Computed values

Q: What does HSE06 give for the silver platinum oxide AgPtO₂ in P2/m?
A: The calculated smallest direct band-gap energy Eg,dir is 1.93 eV.

Task: estimate the HSE06 result for beta-MoSi2 in P6222.
Answer: calculated smallest direct band-gap energy Eg,dir 1.11 eV and calculated Eg^SOC 0.53 eV

Q: What does HSE06 give for Na₂GeTeO₆ in P3̄1c?
A: The calculated smallest direct band-gap energy Eg,dir is 5.12 eV and the calculated Eg^SOC is 5.02 eV.

Task: estimate the HSE06 result for HAsO₃ in P2₁/c.
Answer: calculated smallest direct band-gap energy Eg,dir 6.07 eV, calculated Eg^SOC 5.99 eV, volumetric mass density 3.05 g/cc and energy relative to competing phases 11 meV atom⁻¹

When Sn3N4 (Fd-3m) is measured, the band gap is 1.6 eV (powder, soft X-ray absorption and emission spectroscopy) and the density is 7.42 g/cm³ (γ, spinel).
Task: estimate the HSE06 result for spinel Sn₃N₄.
Answer: calculated smallest direct band-gap energy Eg,dir 1.77 eV, volumetric mass density 7.51 g/cc and energy relative to competing phases 237 meV atom⁻¹

In experiments on In0.75Al0.25P (alloy, P63mc), the band gap is 2.05 eV (nanostructure, 300 K, cathodoluminescence).
Task: estimate the HSE06 result for ordered In₀.₇₅Al₀.₂₅P in P4̄3m.
Answer: calculated smallest direct band-gap energy Eg,dir 2.07 eV and calculated Eg^SOC 2.04 eV

Q: What does HSE06 give for Ra₃Se₂O₉ in P6₃/mmc?
A: The calculated smallest direct band-gap energy Eg,dir is 3.90 eV.

Q: What does r²SCAN give for ordered Cd₀.₆Zn₀.₄Te₀.₂Se₀.₈ in Imm2?
A: The calculated smallest direct band-gap energy Eg,dir is 0.85 eV.